DFT results

| Crystal | Symmetry | Case | Functional | Remark | Atomic volume [Å³ per atom] | experiment |
|---|---|---|---|---|---|---|
| intermetallic AgCu5Sn2 | Pm, #6 | uniaxial strain ε = +1.6% along [001] | SevenNet-0 (machine-learned potential) | - | 15.4 | - |
| CoMnCl2Br2 | C2/m, #12 | - | rVV10 | not the ground state | 24.1 | - |
| ordered Si1.5Ge1.5N4 | Pm, #6 | under biaxial strain of +1% in the (001) plane | CHGNet 0.3.0 (machine-learned potential) | - | 11.8 | - |
| TlCuO (thallium copper oxide) | Pmmm, #47 | - | MACE-MPA-0 (machine-learned potential) | - | 20.5 | - |
| HgZnSSe | R3m | +1% biaxial strain in the (0001) plane | GGA-PBE | - | 25.4 | - |
| ordered W0.5Mo0.5Te2 | Cm, #8 | under 3 GPa pressure | PET-OMat-S+D3(BJ) (machine-learned potential) | - | 23.2 | - |
| Pb2SnTiO6 | P4/mmm | - | MACE-MPA-0 (machine-learned potential) | - | 13.2 | - |
| scandium aluminate | I4/mcm, #140 | under 6 GPa pressure | MACE-MPA-0+D3(BJ) (machine-learned potential) | - | 9.1 | ScAlO3 (Pnma) at ambient pressure: volume 9.30 Å³/atom (293 K, diffraction) |